Computed values

## Nb2O5 (C2/m), +3% uniaxial strain along [001]
HSE results
theoretical band gap Eg: 4.0 eV
experiment: unstrained Nb2O5 (phase not stated): band gap 3.4 eV (approximate)

## ordered Nb₂CSe₀.₅S₀.₅Te (Cm), +0.5% biaxial strain in the (100) plane
vdW-DF-C09 results
near-Fermi-level density of states (DOS, window half-width ≈ 0.2 eV): 0.182 states/eV per atom

## SrPb5Te6 (C2/m), on the lattice of SrCa5Te6
GGA-PBEsol results
theoretical minimum direct energy gap: 0.898 eV

## ordered AgBTe₀.₅SSe₀.₅ (C2), +3.6% biaxial strain in the (001) plane, other dimensions held
r²SCAN results
avg. NN distance rNN: 2.199 Å
shortest S–neighbor distance in the first coordination shell: 1.949 Å
d_max from S to its first coordination shell: 1.963 Å

## ordered Hg₀.₁₂₅Zn₀.₈₇₅Se (P3m1)
Stillinger-Weber (force field) results
volume: 23 Å^3/atom

## SrCoGa (P4/nmm)
HSE results
heat of formation: 0.0 eV atom⁻¹

## Y₃Ru₂In (P4/mmm)
SOGGA results
volume: 21 Å^3/atom

## SrCuSn (P6₃/mmc), on the lattice of SrCuGe
GGA-PBEsol results
avg. NN distance rNN: 2.699 Å
mean distance between the tin site and the 3 closest atoms: 2.390 Å

## r-boron nitride (R3m), at 1 GPa
r²SCAN+rVV10 results
lattice parameter a: 2.500 Å
c lattice constant: 9.474 Å
theoretical density: 2.411 g/cc
avg. NN distance rNN: 1.443 Å
shortest B–neighbor distance in the first coordination shell: 1.443 Å
d_max from B to its first coordination shell: 1.443 Å
experiment: BN (r-BN, R3m) at ambient pressure: a = 2.504, c = 10 Å (298 K, X-ray structural analysis); BN (rhombohedral, R3m) at ambient pressure: density 2.25 g/cm³

## PbCdSSe (P3m1)
PET-OMat-S (machine-learned potential) results
second-order elastic constant C44: 15.28 GPa
Poisson's ratio νH in the Hill approximation: 0.328
aggregate compressional wave velocity VP: 3.197 km s⁻¹
isotropic aggregate VS: 1.617 km s⁻¹
ΘD (elastic): 175.3 K

## NiAs-type aluminum arsenide, +2.4% biaxial strain in the (0001) plane
PET-MAD-S 1.6 (machine-learned potential) results
remark: without LO-TO splitting
highest Γ-point phonon frequency: 393 cm⁻¹
experiment: unstrained AlAs (zinc blende, F-43m): highest zone-centre phonon 363 cm⁻¹ (Raman)

## Sr₄Zn (I4/m)
GGA-PBEsol results
theoretical band gap Eg: 0.0 eV

## W₃Te₄ (P6₃/m), +3% uniaxial strain along [1-100], other dimensions held
r²SCAN results
theoretical band gap Eg: 0.0 eV

## Fe₃Cu (I4/mmm)
r²SCAN results
remark: without LO-TO splitting
highest Γ-point phonon frequency: 311 cm⁻¹

## ordered In₀.₂₅Al₀.₇₅P₀.₅As₀.₅ (R3m), at 6 GPa
r²SCAN+D3(BJ) results
direction-averaged optical dielectric constant: 8.091
long-wavelength index of refraction (isotropic average): 2.844
double refraction (ne − no): 0.029

## Zr6IrPd (I4/mmm)
MS-B86bl results
heat of formation: -0.4 eV atom⁻¹